Zn2SnGeN4 in I-4 (+1% uniaxial strain along [001], other dimensions held) was studied in PBEsol+D3(BJ), where its theoretical smallest direct gap equals 0.901 eV.
tetragonal Co4Mn3Pb in I4/mmm, #139 was studied in r²SCAN+rVV10, where its volume equals 12.6 Å³ per atom.
Within r2SCAN, orthorhombic Ca2F6Hg in Immm, #71 (+2.4% biaxial strain in the (001) plane, other dimensions held) is found to have a mean distance to the nearest neighbour of 2.389 Å, a shortest distance from F to its first shell of neighbours of 2.383 Å and a longest distance from F to its first shell of neighbours of 2.871 Å.
tetragonal ordered Hg0.5Cd0.5C2N2S2 in I-4, #82 (on the lattice of HgZnC4N4S4) was studied in r2SCAN (remark: without LO-TO splitting), where its highest zone-center phonon frequency equals 2211 cm⁻¹. In the lab, unstrained Hg0.5Cd0.5C2N2S2 (I-4) shows a highest zone-centre phonon of 2120 cm⁻¹ (FTIR absorption).